orthorhombic ZnAl<sub>2</sub>GeAs<sub>4</sub> [Cmc2<sub>1</sub>]; DFT-r2SCAN; energy above competing phases: 27 meV/atom
rhombohedral ZnGe<sub>4</sub>(AsO<sub>4</sub>)<sub>6</sub>(0001) surface [R-3]; r2SCAN+rVV10; semilocal ionisation energy: 8.67 eV; semilocal electron affinity: 5.19 eV
rhombohedral Ge<sub>4</sub>Se<sub>3</sub>S [R-3m]; DFT-HSE06; calculated band gap: 0.34 eV; vs measured: GeS0.25Se0.75 (alloy, Pnma): band gap 1.27 eV (nanostructure, diffuse reflectance)
cubic La<sub>2</sub>Pd<sub>2</sub>O<sub>7</sub>(211) surface [Fd-3m]; DFT-r2SCAN; work function: 4.96 eV